xenotime-type lutetium orthophosphate by rev-vdW-DF2 => compression modulus 156 GPa; vs experiment: bulk modulus = 169.3 GPa (Hill average of elastic constants measured by Brillouin scattering)
rock-salt cerium monosulfide by r2SCAN+rVV10 => compression modulus 78 GPa; vs experiment: bulk modulus = 82 GPa (powder, isothermal, static compression)
SrIn2As2 [P63/mmc] by AM05 => compression modulus 46 GPa
calcite-type zinc carbonate by vdW-DF2 => compression modulus 108 GPa; vs experiment: bulk modulus = 124 GPa
BGO (BGO) by r2SCAN+D3 => compression modulus 62 GPa
beta-gallium(III) oxide [C2/m, no. 12] by rev-vdW-DF2 => compression modulus 161 GPa; vs experiment: bulk modulus = 185 GPa (β, single crystal)
geikielite (magnesium metatitanate) by vdW-DF3-opt2, under hydrostatic pressure => compression modulus 168 GPa; vs experiment: bulk modulus = 161 GPa (single crystal, high-pressure single-crystal X-ray diffraction)
CsCl-type thallium(I) chloride, lattice parameters and atomic positions from r2SCAN+rVV10 by AFQMC, under hydrostatic pressure (remark: in a supercell of 4 atoms, carried to the infinite crystal by the RPA) => compression modulus 29 GPa; vs experiment: bulk modulus = 23.63 GPa (CsCl type, single crystal, 298 K, adiabatic, ultrasonic pulse)
triclinic NaCaB<sub>5</sub>O<sub>6</sub>(OH)<sub>6</sub>·5H<sub>2</sub>O [P-1, no. 2] by PBE0 => compression modulus 33 GPa
eulytine (bismuth orthosilicate) by RPBE => compression modulus 39 GPa
fluorite CdF2 [Fm-3m] by HSE06+D3 => compression modulus 110 GPa; vs experiment: bulk modulus = 105.4 GPa (adiabatic)
2H-molybdenum diselenide by PBE+U, Reuss's bound, as under hydrostatic pressure => compression modulus 2 GPa; vs experiment: bulk modulus = 45.7 GPa (2H, high-pressure X-ray diffraction)
delafossite palladium cobaltate [R-3m, no. 166] by LAK => compression modulus 197 GPa; vs experiment: bulk modulus = 224 GPa (3-layer polytype, powder, high-pressure XRD to 10 GPa)
CeRu2Si2 [I4/mmm, tetragonal] by PET-OMat, Reuss's bound at 300 K, on a structure that the potential relaxed and DFT didn't => compression modulus 132 GPa
h-holmium manganite by LAK => compression modulus 167 GPa
CaPtO3 [Cmcm] by PBEsol, Reuss's bound at 300 K, on the crystal relaxed again in that => compression modulus 155 GPa
hexagonal tantalum diboride by r2SCAN+D4 => compression modulus 322 GPa; vs experiment: bulk modulus = 336.3 GPa (AlB2-type hexagonal, powder, equation of state from high-pressure X-ray diffraction)
platinum by OFR2 => compression modulus 282 GPa; vs experiment: bulk modulus = 278.3 GPa (300 K)
rhombohedral LaAlO3 [R-3c] by HSE06 => compression modulus 200 GPa; vs experiment: bulk modulus = 177 GPa (rhombohedral perovskite, XRD)
scheelite-type calcium molybdate [I4<sub>1</sub>/a, no. 88] by r2SCAN, Reuss's bound at 300 K => compression modulus 79 GPa; vs experiment: bulk modulus = 80.5 GPa (single crystal, 298 K, Reuss value from single-crystal elastic constants)
orthorhombic Re<sub>2</sub>P (rhenium phosphide) [Pnma, no. 62] by vdW-DF2 => compression modulus 229 GPa; vs experiment: bulk modulus = 304 GPa (powder)
monoclinic gadolinium calcium oxyborate [Cm, no. 8] by r2SCAN+D3 => compression modulus 111 GPa
hexagonal chromium gallium carbide [P6<sub>3</sub>/mmc, no. 194] by r2SCAN => compression modulus 143 GPa; vs experiment: bulk modulus = 188 GPa (powder, synchrotron XRD in a diamond anvil cell to 50 GPa)
orthorhombic nickel orthovanadate [Cmce, no. 64] by revPBE+D3 (remark: D3 may have made this false) => compression modulus 142 GPa; vs experiment: bulk modulus = 139 GPa (orthorhombic kagome staircase, 300 K, high-pressure synchrotron powder XRD)